Calculations on cubic potassium aluminate (with the lattice vectors of RbAlO2) with HSE06@PBE yield a calculated band gap of 4.54 eV.
Calculations on tetragonal BaTiO3 in P4mm (on the lattice of PbTiO3) with PBEsol (remark: doubtful) yield a lowest optical phonon at the zone centre (negative if imaginary) of 171.8 cm⁻¹.
With r2SCAN, we obtain for hexagonal MgCu2 in P6/mmm (with the lattice vectors of LaCu2) a mean distance to the nearest neighbour of 2.705 Å and a mean distance from the Mg site to its 12 nearest neighbours of 3.145 Å.
Calculations on cubic perovskite lead titanate (pressurized to 10 GPa) with HSE06 yield a calculated band gap of 2.62 eV.
With MACE-MPA-0+D3(BJ) (machine-learned potential), we obtain for orthorhombic niobium pentoxide (Nb2O5) in Pmmn an energy of formation of -2.70 eV/atom. When Nb2O5 (Ta2O5 type) is measured, the formation enthalpy is -1904 kJ/mol (298 K).
Calculations on Zn2SeTe in P3m1 (+1% uniaxial strain along [0001]) with SevenNet-l3i5 (machine-learned potential) (remark: without LO-TO splitting) yield a top optical phonon of 188 cm-1.
With PET-MAD-S 1.6 (machine-learned potential), we obtain for monoclinic GaAlO3 in Cm (uniaxial ε_[001] = +2%, ε⊥ = 0) an energy relative to the unstrained cell of 4.443 meV/atom and a uniaxial stress, positive in tension of 7.125 GPa.
Calculations on orthorhombic InGaAlN3 in Imm2 with RPBE yield an energy of formation of -0.17 eV/atom.
With LDA, we obtain for hexagonal gallium nitride (GaN) in P63/mmc a volume of 14.9 Å³/atom. Experimentally, GaN (P63mc) has a volume of 11.52 Å³/atom (diffraction).
With MACE-MPA-0 (machine-learned potential), we obtain for monoclinic KBiZrTiO6 in Cm a shear modulus (Hill average) of 28.61 GPa, a Young's modulus (Hill average) of 74.32 GPa, a Poisson's ratio (Hill average) of 0.299, a longitudinal speed of sound in a polycrystal of 4.701 km/s, a transverse speed of sound in a polycrystal of 2.518 km/s and an elastic Debye temperature of 320.8 K.
Calculations on WCrGa8 in C2/m with PET-OMat-S (machine-learned potential) yield a lowest optical phonon at the zone centre (negative if imaginary) of 54.79 cm⁻¹.
With MACE-MPA-0 (machine-learned potential), we obtain for trigonal ordered InP0.5As0.5 in P3m1 a volume of 28.1 Å³/atom.
Calculations on anatase hafnium oxide in I41/amd ((001)-plane biaxial strain: +0.5%) with r2SCAN (remark: doubtful) yield a hole mass (harmonic mean over directions) of 1.744 m_e.
Calculations on trigonal PdPtSbBi in P3m1 with PET-OMAD-S (machine-learned potential) yield a volume of 21.4 Å³/atom.
Calculations on CdZnS2 in P3m1 (+2% uniaxial strain along [0001]) with HSE06@PBE yield a calculated smallest direct gap of 2.313 eV.
With PBE, we obtain for tetragonal lead hafnate (PbHfO3) in I4/m a volume of 17.6 Å³/atom. Measurements on PbHfO3 (Pbam) find a volume of 14.12 Å³/atom (diffraction).
Calculations on a nanosheet of tungsten disulfide (WS2) with HSE06 yield a calculated band gap of 2.47 eV.
With PBE, we obtain for orthorhombic Al3O4 in Imma an energy of formation of -2.53 eV/atom.
Calculations on cubic Al3Sn in Pm-3n with WC yield an energy of formation of 0.20 eV/atom.
With AM05, we obtain for trigonal PbZnSSe in P3m1 (remark: doubtful) a hole mass (harmonic mean over directions) of 0.722 m_e.
Calculations on rhombohedral LuAP (LuAlO3) in R3c ((0001)-plane biaxial strain: +1.6%) with HSE06@PBE yield a calculated smallest direct gap of 6.684 eV.
With MACE-MPA-0 (machine-learned potential), we obtain for tetragonal Na2Hg in I4/mcm an energy of formation of -0.19 eV/atom.
With SevenNet-l3i5 (machine-learned potential), we obtain for tetragonal Na4MgTe2Cl2 in I4/mmm (ε_[110] = -0.75%, uniaxial) an energy relative to the unstrained cell of 0.133 meV/atom and a uniaxial stress, positive in tension of -0.219 GPa.
With vdW-DF-cx, we obtain for Li4PCl in R-3m (-3% biaxial strain in the (0001) plane) an energy relative to the unstrained cell of 8.848 meV/atom and a mean in-plane stress, positive in tension of -2.697 GPa.